Simulation summary

Within GGA-PBE, triclinic In₂AsO₅ (P1̄, #2) (remark: doubtful) is found to have a hole mass (harmonic mean over directions) of 1.877 m_e.
orthorhombic ordered Hf₀.₅Ti₀.₅VO₄ (Pmmm, #47) was studied in MACE-MPA-0 (machine-learned potential), where its bulk modulus equals 206 GPa.
Within RPBE, V_Ge⁰ in orthorhombic ordered Sn₀.₅Ge₀.₅O₂ (Cmmm, #65) (24-atom cell) is found to have a net spin moment of the cell of 4 μB and a largest spin moment on one atom of 0.477 μB.
Within r²SCAN+D3(BJ), a nanosheet of monoclinic HfPtS₄ (P2/m, #10) (1 layer) (remark: doubtful: the cell's symmetry or starting geometry may have kept it from a lower structure) is found to have a mean electron effective mass of 0.37 electron masses.
Within GGA-PBE, wurtzite InN (P63mc) is found to have a volume of 16.1 Å³ per atom. Experiment gives InN (P63mc) a volume of 15.39 Å³/atom (diffraction).
A nanosheet of rhombohedral Sn₃SeS₅ (R3, #146) (1 layer) was studied in PET-OMAD-S+D3(BJ) (machine-learned potential), where its cleavage energy equals 0.51 J/m².
A nanosheet of TiVO₄ was studied in DFT-LDA, where its net magnetic moment equals 0.17 μB per atom.
rhombohedral NaSc₃HgSbAs₃ (R3m, #160) was studied in revTPSS, where its calculated band gap equals 0.30 eV.
The (100) surface of bct Sn (I4/mmm) (6.0 Å film) was studied in GGA-PBEsol, where its work function equals 4.01 eV. When Sn (I41/amd) is measured, the work function is 4.4 eV ((100) face).
Si_N (site 4 of 8) in monoclinic ordered Ga₀.₁₂₅Al₀.₈₇₅N (Cm, #8) (12.5% Si) was studied in DFT-LDA, where its calculated gap between filled and empty levels equals 0.000 eV.
the trigonal CoNi₂ (0001) surface (P3̄m1, #164) (12.0 Å film) was studied in EAM (force field), where its surface energy equals 2.76 J/m².
Within GGA-PBEsol, O_N (next to 3 Mo and 3 Ta) in trigonal TaWMoN₃ (P3m1, #156) (1 in 12) (remark: doubtful: it includes the strain energy of another functional's geometry) is found to have a substitution energy of -0.58 eV.
A sheet of InS (P63/mmc) (3 layers) was studied in HSEsol, where its ionization potential equals 6.52 eV.
Within GGA-PBE, N_O (site 1 of 6) in monoclinic ordered Ba₁.₅Sr₁.₅P₂O₈ (C2/m, #12) (1 in 16) is found to have a net spin moment of the cell of 1 μB and a largest spin moment on one atom of 0.502 μB.
the rhombohedral ordered In₀.₅Ga₀.₅P₀.₅As₀.₅ (112̄0) surface (R3m, #160) (4.1 Å film) was studied in GGA-PBEsol, where its electron affinity equals 3.70 eV.
Within revPBE, the o-hafnium oxide (100) surface (Pca2₁, #29) (5.3 Å film) is found to have an ionization potential of 7.10 eV.
Within r²SCAN, monoclinic SnPbSi₃CGe₄ (Cm, #8) is found to have a volume of 21.6 Å³ per atom.
Y_Sc in hexagonal Sc₃Al (P6₃/mmc, #194) (8.33% Y) was studied in r²SCAN, where its density of states within about 0.4 eV of the Fermi level equals 1.224 states/eV per atom.
tetragonal ordered Mg₀.₇₅Cd₀.₂₅Cu₂ (P4̄m2, #115) was studied in GGA-PBEsol, where its density of states within about 0.4 eV of the Fermi level equals 0.381 states/eV per atom and its energy of mixing from MgCu2 and CdCu2 in the Fd-3m structure equals -13.08 meV/atom.
the CsCl-type AlRu (110) surface (10.5 Å film) was studied in GGA-PBE (remark: doubtful: it includes the strain energy of another functional's geometry), where its surface energy equals 2.20 J/m².
The (110) surface of Li2SiO3 (Cmc21) (4.7 Å film) was studied in PBEsol+D3 (remark: doubtful: it includes the strain energy of another functional's geometry), where its surface energy equals 1.22 J/m².
Within optB88-vdW, the orthorhombic ordered Si₀.₅Ge₀.₅O₂ (100) surface (Cmmm, #65) (9.2 Å film) (remark: doubtful: it includes the strain energy of another functional's geometry) is found to have a surface energy of 1.58 J/m².
ThTe2I2 (C2/m) was studied in DFT-LDA, where its calculated smallest direct gap equals 0.775 eV.
the monoclinic Ni₃In₂Sb₂ (001) surface (C2/m, #12) (10.3 Å film) was studied in r²SCAN, where its work function equals 4.55 eV.